r²SCAN+rVV10 gives CdSbSe<sub>2</sub>Cl (Pnma) a lightest principal electron mass of 0.15 m_e, a heaviest principal electron mass of 2.88 m_e, an energy separation to the next conduction band at the CBM of 0.33 eV, a minimum energy separation to the next conduction band for states near the CBM of 0.00 eV, an abs(E<sub>c</sub>↑ − E<sub>c</sub>↓) of 0.00 eV and a minimum eigenvalue of the hole effective-mass tensor of 1.81 m_e.
DFT-HSE06 gives orthorhombic La<sub>2</sub>TiO<sub>5</sub> a calculated direct band gap of 5.26 eV.
DFT-r2SCAN gives CaCuGe<sub>2</sub> (Cmcm) a volume of 19.0 Å^3/atom.
DFT-HSE06 predicts that defect chalcopyrite HgGa<sub>2</sub>S<sub>4</sub> (temperature: 300) has a κ<sub>L</sub>,c (300 K, BTE, HSE06) of 3.08 W/mK.
When AgGaTe2 (I-42d) is measured, the formation enthalpy is -140.2 kJ/mol. DFT-r2SCAN gives chalcopyrite AgGaTe<sub>2</sub> a ΔH<sub>f</sub> of -0.34 eV per atom.
DFT-r2SCAN gives the (201) surface of Li4SrPt (Pmma) a work function φ of 2.81 eV.
DFT-r2SCAN gives TiCrRh<sub>2</sub>B<sub>2</sub> (P-62m) (remark: the magnetic order is undecided) a largest atomic magnetic moment of 1.93 μB, a saturation magnetisation μ_0M_s of 0.13 T, an absolute value of the spin polarization at E<sub>F</sub> of 12 % and an energy of the lowest non-ferromagnetic order relative to the ferromagnetic state of -44 meV per magnetic atom.
Experimentally, Co2TiSi (Fm-3m) has a formation enthalpy of -245 kJ/mol (give or take 0.018, at 298 K, by direct synthesis calorimetry). DFT-r2SCAN gives Co2TiSi (Fm-3m) a ΔH<sub>f</sub> of -0.69 eV per atom.
a calculation of the electrons' pair interaction (RPA screening on LDA's bands) predicts that TiV<sub>2</sub>N (P4/nmm) has a screened Coulomb interaction parameter μ of 0.30.
r²SCAN+U, with HSE06's ε∞ predicts that Gd1 Na1 O6 Ti2 (#31) has a static relative permittivity of 83.9.
an optimally tuned hybrid (PBE-based) predicts that CuAu-ordered CuInS<sub>2</sub> has a tuned amount of Fock exchange in the short range of 24.1 % and a spread of the WF selected for tuning of 3.83 Å².
DFT-r2SCAN predicts that ThFe<sub>4</sub>Co (21-32) (P-6m2) has a surface energy σ of 2.09 J/m^2.